Computed values

tetragonal Hf3Si2 in P4/mbm
functional: r2SCAN+rVV10
bulk modulus: 152 GPa

Ag2Pd14Te9 in I4/m
functional: r2SCAN
magnetic moment: 0.00 μB/atom

tetragonal ordered ScMg0.5Zn1.5 in P4/mmm
functional: Meep, on r2SCAN
wire-grid extinction ratio at 365 nm: 26.1 dB
wire-grid transmittance at 365 nm: 66 %

VSiO3 in R-3
functional: r2SCAN+U
density: 4.61 g/cm³
energy above competing phases: 110 meV/atom

monoclinic Dy2CO in C2/c, (001) facet
functional: r2SCAN
work function: 2.87 eV

Mg2ZnO3 in P-3m1
functional: Boltzmann equation in the hybrid HSE06
share of the lattice thermal conductivity that is tunnelling between modes at 300 K by the Boltzmann equation in HSE06: 4.19 %
ratio of the best direction's lattice thermal conductivity to the worst's at 300 K by the Boltzmann equation in HSE06: 1.57
lattice thermal conductivity in its worst direction at 300 K by the Boltzmann equation in HSE06: 8.76 W/(m K)
mean width of the phonons, as a share of their frequency, at 300 K by the Boltzmann equation in HSE06: 2.01 %
mean lattice thermal conductivity in HSE06 at 300 K: 12.1 W/(m K)

monoclinic Sb2OSe2 in C2/m, (60-1) facet
functional: r2SCAN+rVV10
surface energy: 0.31 J/m2

Mg2CdTeSe2 in Cmc21
functional: DD-RSH-CAM with spin-orbit coupling
calculated excess of the least direct gap over the band gap by DD-RSH-CAM: 0.00 eV

monoclinic Sb4(P2Se6)3 in P21/c
functional: HSE06
calculated band gap: 2.07 eV

tetragonal Na2HgGeTe4 in I-42m
functional: an independent-particle absorption spectrum (r2SCAN, shifted to HSE06's gap)
calculated height of the onset of absorption above the band gap: 0.13 eV
birefringence at 589 nm: 1.484
refractive index at 589 nm: 3.78

CuAl2-type Fe2B
functional: revTPSS
largest atomic moment: 1.95 μB
magnetisation: 1.69 T
size of the spin polarisation at Fermi level: 18 %
lead of parallel spins over the best other order: 97 meV per magnetic atom
measured: ordered moment = 1.9 μB (tetragonal CuAl2-type, for Fe), saturation magnetisation = 1.51 T (293 K)

MnV2O5 in Cmcm
functional: HSE06
free path beyond which half of the heat is carried at 300 K by the Boltzmann equation in HSE06: 46.6 nm
share of the heat-carrying phonons' scattering that is by four-phonon collisions at 300 K by the Boltzmann equation in HSE06: 6.1 %

orthorhombic HgZn2Se3 in Imm2, temperature: 600, bands: hse06, carriers: electrons, doping: 19
functional: AMSET without the carriers' screening of phonons (r2SCAN's bands fitted to HSE06's, with spin-orbit coupling)
mobility of electrons at 600 K by AMSET: 162 cm²/(V s)
mobility of electrons at 600 K by AMSET along the second-best axis: 162 cm²/(V s)
share of polar phonons in the pure crystal's scattering of electrons at 600 K: 98 %
rate at which polar phonons scatter electrons in the pure crystal at 600 K: 89.0 per ps
mobility with 10¹⁹ electrons per cm³ at 600 K by AMSET: 130 cm²/(V s)
conductivity with 10¹⁹ electrons per cm³ at 600 K by AMSET: 208 S/cm

scheelite-type ZrSiO4
functional: Boltzmann equation in r2SCAN
share of the lattice thermal conductivity that is tunnelling between modes at 300 K by the Boltzmann equation in r2SCAN: 2.03 %
ratio of the best direction's lattice thermal conductivity to the worst's at 300 K by the Boltzmann equation in r2SCAN: 1.50
lattice thermal conductivity in its worst direction at 300 K by the Boltzmann equation in r2SCAN: 12.14 W/(m K)
mean width of the phonons, as a share of their frequency, at 300 K by the Boltzmann equation in r2SCAN: 0.84 %
mean lattice thermal conductivity at 300 K by the Boltzmann equation in r2SCAN: 16.21 W/(m K)
mean lattice thermal conductivity in r2SCAN at 300 K in grains of 20 nm: 5.99 W/(m K)
measured: ZrSiO4 (zircon, I41/amd): thermal conductivity = 0.05 W/(cm K), or 5 W/(m K) (ceramic)

Cu2TeBr in I-42d
functional: linear response in r2SCAN
electron-phonon coupling λ: 0.90

SrGeSe2 in Pmc21
functional: r2SCAN
shear modulus: 25 GPa
Young's modulus: 63 GPa

triclinic PbCuAsO4 in P-1, temperature: 600, bands: hse06, doping: 19
functional: r2SCAN's bands fitted to HSE06's (with spin-orbit coupling)
band gap of the bands used, in HSE06 with spin-orbit coupling, negative for an overlap: 3.05 eV

cubic ordered Cd0.25Zn0.75Se in P-43m
functional: a calculation of effective masses (r2SCAN on HSE06's structure, without spin-orbit coupling)
density-of-states mass of the electrons: 0.12 mₑ
density-of-states mass of the holes: 2.23 mₑ
mean hole mass: 0.76 mₑ
electrons' least distance to the next band, among the states near their edge: 1.84 eV
electron mass in the lightest direction: 0.12 mₑ
electron mass in the heaviest direction: 0.12 mₑ

trigonal Ti2SnO6 in P-31m, gap: G0W0, wavelength: 800, thickness: 500
functional: G₀W₀@r2SCAN
calculated band gap by G0W0 to which the spectrum is moved: 3.65 eV

Fe5Ga3Ge2 in C2/m
functional: r2SCAN
formation energy: 0.10 eV/atom

monoclinic FeSbSe in P21/c
functional: AMSET without the carriers' screening of phonons (r2SCAN's bands fitted to HSE06's, with spin-orbit coupling)
mobility of electrons at 600 K by AMSET: 8 cm²/(V s)
peak power factor with electrons at 600 K by AMSET: 56.9 μW/(cm K²)
Seebeck coefficient with 10¹⁹ electrons per cm³ at 600 K by AMSET: -619 μV/K
peak figure of merit with electrons at 600 K for an assumed lattice: 1.71
mobility of electrons at 600 K by AMSET along the second-best axis: 9 cm²/(V s)
rate at which polar phonons scatter electrons in the pure crystal at 600 K: 73.2 per ps

tetragonal TlLaF4 in P4/mmm
functional: HSE06
calculated band gap: 5.08 eV

cubic Ba4GeP4 in P-43n
functional: r2SCAN+rVV10
formation energy: -1.15 eV/atom

orthorhombic ordered MgSn0.5Si0.5N2 in Pmn21
functional: r2SCAN
volume: 12.1 Å³/atom

Ca3MoN4 in Pmn21
functional: r2SCAN
shear modulus: 31 GPa
Young's modulus: 82 GPa

ThRhSn in P-62m
functional: r2SCAN
magnetic moment: 0.00 μB/atom

orthorhombic RbAgHfSe3 in Cmcm, (130) facet
functional: r2SCAN
ionization potential: 5.14 eV

rhombohedral MnNi4Al3 in R-3m
functional: r2SCAN, at 300 K with vibrations
volume at 300 K with vibrations by r2SCAN: 12.00 Å³ per atom

cubic Mn4H7 in P-43m
functional: r2SCAN+rVV10
density: 5.13 g/cm³
energy above competing phases: -14 meV/atom
cohesive energy: 2.83 eV/atom
states at Fermi level: 0.18 per eV per atom

orthorhombic Hf3SnN in Cmcm
functional: r2SCAN
width of the hyperbolic range of photon energy: 0.00 eV
chroma C*: 8
lightness L*: 75.5
redness a*: 1
yellowness b*: 8
least plasma energy over polarisations: 2.27 eV

sinoite (Si2ON2)
functional: PBEsol
formation energy: -1.73 eV/atom
measured: formation enthalpy = -888 kJ/mol (powder, 298.15 K, Knudsen-cell mass spectrometry)

MgHf2N3 in Pnma, (203) surface
functional: r2SCAN
work function: 2.06 eV